Task: estimate the WC result for tetragonal Sc₄HfTiIn₆ (I4/mmm, #139).
Answer: density of electronic states g(E) within roughly 0.4 eV on either side of the Fermi level 0.901 states/eV per atom and largest atomic spin magnetic moment 0.001 Bohr magnetons

Task: estimate the hybrid DFT (HSE06) result for monoclinic In₅GaAlAsSb₆ (Cm, #8) (remark: doubtful: it includes the strain energy of another functional's geometry).
Answer: E_mix (ref. Ga₆AlAsSb₆ and In₆AlAsSb₆, both Imm2) 2.668 meV/atom

Q: What does DFT (PBEsol) give for orthorhombic GaInNAs (Pmn2₁, #31) ((001) in-plane biaxial strain of -2%)?
A: The lowest Γ-point phonon frequency excluding acoustic modes (imaginary reported as negative) is 64.89 cm⁻¹.

Task: estimate the r2SCAN+D3(BJ)-ATM result for ilmenite-type ZnTiO3 (R-3) (+2.4% biaxial strain in the (0001) plane, other dimensions held).
Answer: elastic strain energy 18.58 meV/atom and average in-plane stress (σ_xx + σ_yy)/2 (tensile > 0) 11.51 GPa

Task: estimate the PET-OMat-S (machine-learned potential) result for rhombohedral Hg₂Zn₄S₅Se (R3m, #160) ((0001) in-plane biaxial strain of +1%).
Answer: mean atomic volume 23 Å³/atom

Q: What does evGW@r2SCAN give for tetragonal Zn₂SSe (P-4m2, #115)?
A: The theoretical E_g^dir is 3.344 eV.

Q: What does PET-OMat-S (machine-learned potential) give for orthorhombic Y₆Zn₃AlGa₂ (Immm, #71) (+3.6% [001] uniaxial strain)?
A: The elastic strain energy is 8.298 meV/atom and the uniaxial stress σ (positive in tension) is 3.192 GPa.

Q: What does hybrid DFT (HSE06) give for tetragonal InAlN₂ (I-42d, #122) (under uniaxial strain of -1.5% in the [001] direction, other dimensions fixed)?
A: The theoretical band gap is 2.6 eV.
When Al0.5In0.5N (alloy, wurtzite, P63mc) is measured, the optical gap is 2.56 eV (film, sputtered on sapphire, degenerate n-type 10^20-10^21 cm-3, Burstein-Moss shifted).

Q: What does hybrid DFT (HSE06) give for triclinic ZnPbSn₂P₃Sb (P1, #1)?
A: The mean atomic volume is 27 Å³/atom.

Q: What does MACE-MPA-0 (machine-learned potential) give for cubic Mo₆RuCu (Pm-3, #200)?
A: The enthalpy of formation is 0.1 eV per atom.

Q: What does DFT (r2SCAN) give for LuTaC2 (R-3m)?
A: The basal-plane ρ_e-ph at 300 K is 25.91 μΩ cm, the 300 K lattice-scattering resistivity along c is 21.42 μΩ cm, the total EPC strength λ is 0.284 and the electronic mean free path at T = 300 K is 12.35 nm.

Task: estimate the DFT (LDA) result for marcasite iron disulfide (Pnnm, #58).
Answer: mean atomic volume 13 Å³/atom
Measurements on FeS2 (Pnnm) find a volume of 13.61 Å³/atom (diffraction).

Task: estimate the MACE-MPA-0 (machine-learned potential) result for orthorhombic Ru₃PtAl₄ (Pmmm, #47).
Answer: VRH shear modulus G 121.9 GPa, Hill Young's modulus E_H 307.1 GPa, Hill-averaged Poisson ratio 0.260, polycrystalline P-wave velocity 6.396 km s⁻¹, v_t (polycrystal) 3.642 km s⁻¹ and Θ_D (elastic) 503.8 K

Q: What does hybrid DFT (HSE06) give for tetragonal SrPtGe₃ (I4mm, #107) (under uniaxial strain of +3.6% in the [001] direction, other dimensions fixed)?
A: The density of electronic states g(E) within roughly 0.2 eV on either side of the Fermi level is 0.274 states/eV per atom, the elastic strain energy is 11.26 meV/atom and the uniaxial stress σ (positive in tension) is 4.637 GPa.

Q: What does PET-OMat-S (machine-learned potential) give for tetragonal Ti₂WAl (P4/mmm, #123)?
A: The enthalpy of formation is -0.3 eV per atom.

Q: What does PET-OMAD-S+D3(BJ) (machine-learned potential) give for trigonal KLiBe₂Sb₂ (P-3m1, #164)?
A: The VRH shear modulus G is 28.00 GPa, the Hill Young's modulus E_H is 69.66 GPa, the C11 is 117.0 GPa, the C12 is 28.01 GPa, the C13 is 18.40 GPa and the C33 is 64.24 GPa.

Q: What does DFT (PBEsol) give for Sc2SeO (R-3m)?
A: The Θ_D (elastic) is 529.1 K.

Q: What does PET-OMAD-S (machine-learned potential) give for B2 CoGa (Pm-3m) (at 3 GPa)?
A: The bulk modulus B is 196 GPa.

Task: estimate the hybrid DFT (HSE06) result for orthorhombic SnGeO₄ (Pmmm, #47) (+4.5% [100] uniaxial strain).
Answer: cell length a 3.168 Å, b-axis length 6.390 Å, c 6.425 Å, mass density 6.519 g cm⁻³, nearest-neighbor distance averaged over all atoms 1.943 Å and minimum distance from Sn to its nearest neighbors 1.962 Å

Q: What does hybrid DFT (HSE06) give for ZrPbO4 (I41/a)?
A: The effective mass of electrons is 0.42 m₀.

Task: estimate the r2SCAN+D3(BJ) result for ScSbS2F2 (Pmn21).
Answer: enthalpy of formation -2.2 eV per atom

Task: estimate the DFT (PBEsol) result for MnPd5P (P4/mmm).
Answer: bulk modulus B 188 GPa

Task: estimate the PET-OMAD-S (machine-learned potential) result for tetragonal MgAg₂PbS₄ (P-42m, #111) (remark: without LO-TO splitting).
Answer: maximum zone-center phonon frequency (no LO-TO splitting) 336 cm⁻¹

Q: What does DFT (r2SCAN) give for Be3ZnS3Se (R3m) (remark: doubtful)?
A: The average lattice thermal conductivity at 300 K is 24.11 W/m·K, the lattice contribution to the c-axis thermal conductivity at 300 K is 9.889 W/m·K and the directionally averaged lattice thermal conductivity at 300 K without isotope scattering is 25.69 W/m·K.